First-principles data

crystal  space group  system  method  result  observed
face-centered cubic aluminum  -  -  MS2  average DOS within approximately ±0.2 eV of the Fermi level 0.385 states/eV per atom; mean Fermi speed 15.14 10⁵ m/s  -
CrBr2Cl  -  sheet  PBEsol  valence band maximum below the vacuum level 6.17 eV  -
dicalcium cuprate  Immm, #71  (010) surface, thickness t = 3.8 Å  revPBE  theoretical Eg 0.00 eV  bulk Ca2CuO3 (Immm): band gap = 1.7 eV (electron spectroscopy)
Li4NH  I41/a  (001) surface, 9.8 Å film  PBE0@PBE  theoretical Eg 2.55 eV  -
chalcopyrite silver gallium diselenide  -  (110) surface, thickness t = 6.3 Å  LDA  surface energy per unit area 0.44 J/m^2  -
HgSiCSe  R3m  -  PBE+rVV10L  average DOS within approximately ±0.2 eV of the Fermi level 0.350 states/eV per atom; mean Fermi speed 3.549 10⁵ m/s  -
BeAlCo2  Fm-3m, #225  -  TPSS  cell volume per atom 10.1 Å³ per atom  -
InGa3Te2Se2  P3m1  Sn substituting for Ga (next to 1 Ga and 3 Se), 1 in 12  PET-OMat-S+D3(BJ) (machine-learned potential)  substitutional energy 0.75 eV  -
GeSi3  R3m  (11-20) surface, 7.8 Å film, hydrogen-capped  PBE  theoretical Eg 1.22 eV  -
Al5PAs4  Imm2, #44  (100) surface, thickness t = 4.0 Å  LDA  electron affinity (EA) 3.96 eV  -
silver perrhenate scheelite  -  (001) surface, thickness t = 14.5 Å  HSEsol  theoretical lowest direct bandgap 3.941 eV  -
hexagonal cesium magnesium trichloride  P6_3/mmc, #194  neutral chlorine-site vacancy, supercell size: 30 atoms  HSE03  theoretical largest spacing between adjacent energy levels near the Fermi level 4.072 eV; theoretical HOMO-LUMO energy gap ΔEHL 1.213 eV; total spin magnetic moment of the cell 1 μB; largest atomic spin magnetic moment 0.047 μB  undoped CsMgCl3 (P63/mmc): band gap = 8.5 eV